With GFN1-xTB (tight binding), we obtain for ordered AlSb₀.₂₅P₀.₂₅As₀.₅ in Pm, #6 (+0.75% uniaxial strain along [001]) a softest optical mode frequency at q = 0 (negative if unstable) of -35.42 cm^-1.

In the lab, ZrO2 (monoclinic, P21/c) shows a shear modulus of 96.5 GPa. In the lab, ZrO2 (phase not stated) shows a Young's modulus of 210 GPa (ceramic). With rigid-ion Morse (force field), we obtain for rutile-type ZrO₂ a G_H of 115.4 GPa, a VRH Young's modulus of 302.2 GPa, an elastic stiffness constant C11 of 335.5 GPa, an elastic stiffness constant C12 of 247.9 GPa, an elastic stiffness constant C13 of 182.9 GPa and an elastic stiffness constant C33 of 484.3 GPa.

With PW91, we obtain for SnSi₅C₆ in P3m1, #156 (at 3 GPa) a calculated band gap of 0.69 eV.

Calculations on Na₃SbS₃ in R3c, #161 (at 4 GPa) with DFT-PBEsol yield a cell parameter a of 11.32 Å, a c lattice constant of 7.525 Å, a density of 3.426 g/cm³, a mean NN distance of 2.590 Å, a shortest Sb nearest-neighbour distance of 2.465 Å and a maximum first-shell bond length around antimony of 2.465 Å.

Calculations on Ga3AlSb4 in P3m1 with DFT-r2SCAN yield a cell parameter a of 4.334 Å, a c lattice constant of 14.28 Å, a density of 5.172 g/cm³, a mean NN distance of 2.659 Å, a shortest Al nearest-neighbour distance of 2.661 Å and a maximum first-shell bond length around aluminum of 2.686 Å.

Calculations on ordered Si₀.₅Ge₀.₅ in C2/c, #15 (at 1 GPa) with DFT-PBEsol (remark: doubtful) yield a m_e* of 0.26 m0.

With DFT-r2SCAN, we obtain for ordered Sc₀.₅Al₀.₅N in Cm, #8 (-1.5% biaxial strain in the (010) plane) a V/N of 12.1 Å^3/atom.

Measurements on unstrained W0.5Mo0.5S2 (alloy, P63/mmc) find a smallest direct gap of 1.92 eV (80 K, reflectance). Calculations on ordered W₀.₅Mo₀.₅S₂ in P3̄m1, #164 (-1% biaxial strain in the (0001) plane) with GFN1-xTB (tight binding) yield a calculated lowest direct bandgap of 1.110 eV.

Calculations on ordered Ga₀.₅Al₀.₅As in P3m1, #156 with DFT-PBEsol yield a softest optical mode frequency at q = 0 (negative if unstable) of 52.09 cm^-1.

With DFT-r2SCAN, we obtain for SnGe2Si3N8 in C2 (-2.4% biaxial strain in the (001) plane) a calculated lowest direct bandgap of 2.945 eV.

In the lab, unstrained Ta2O5 (Amm2) shows a band gap of 4.0 eV (powder, diffuse reflectance). Calculations on Ta₂O₅ in C2/m, #12 (+1.6% uniaxial strain along [010], other dimensions held) with HSE06@PBE yield a calculated lowest direct bandgap of 5.067 eV.

Calculations on ordered In₀.₅Al₀.₅Sb in R3m, #160 with DFT-r2SCAN yield a G_H of 27.05 GPa, a VRH Young's modulus of 68.49 GPa, a structural energy difference relative to the P3m1 form of -3.67 meV atom⁻¹, a polycrystalline Poisson's ratio ν (Hill average) of 0.266 and a Vickers hardness H_V from an empirical formula of 4.085 GPa.

Calculations on AgAuSn₆Bi₂ in P2, #3 with PET-OMat-S (machine-learned potential) yield a V/N of 27.4 Å^3/atom.

With PET-MAD-S 1.6 (machine-learned potential), we obtain for ordered Ga₁.₅Al₀.₅NAs in P3m1, #156 a V/N of 16.4 Å^3/atom.

With HSE06@PBE, we obtain for cotunnite-type SrH₂ in Pnma, #62 (-3.6% biaxial strain in the (001) plane, other dimensions held) a calculated band gap of 4.14 eV.

Calculations on ordered FeW₀.₅Mo₀.₅O₄ in P2, #3 (-0.8% biaxial strain in the (010) plane) with PET-OMat-S (machine-learned potential) yield a V/N of 11.6 Å^3/atom.

With DFT-PBE, we obtain for ordered Mg₀.₃₇₅Zn₀.₆₂₅O in Imm2, #44 (+0.75% biaxial strain in the (010) plane) a m_e* of 0.25 m0.

Calculations on AlB₃N₄ in C2/m, #12 (at 2 GPa) with PBE+D3(BJ) yield a calculated lowest direct bandgap of 2.153 eV.

Calculations on BiGaO3 in Pm-3m with DFT-r2SCAN yield a V/N of 11.5 Å^3/atom.

With MACE-MPA-0 (machine-learned potential), we obtain for LaNaOS in P4/nmm a softest optical mode frequency at q = 0 (negative if unstable) of 57.54 cm^-1.

As measured, unstrained Si2N2O (sinoite, Cmc21) has a refractive index of 1.855 (at 589 nm, middle principal value). Calculations on sinoite (Si₂N₂O) (+2% uniaxial strain along [001]) with PBE+D3(BJ) yield an average ε_∞ of 3.353 and a n_∞ (orientational average) of 1.831.

Calculations on KSbSe₂ in P2/c, #13 (+4.5% uniaxial strain along [001], other dimensions held) with HSE06@PBE yield a calculated band gap of 1.88 eV.

Calculations on ordered In₀.₇₅Ga₀.₂₅P₀.₇₅As₀.₂₅ in Pmm2, #25 (+1.2% biaxial strain in the (001) plane) with DFT-PBEsol yield a V/N of 24.8 Å^3/atom.

Calculations on α-Ge₃N₄ (-1.5% biaxial strain in the (11-20) plane) with DFT-PBEsol yield a V/N of 12.2 Å^3/atom.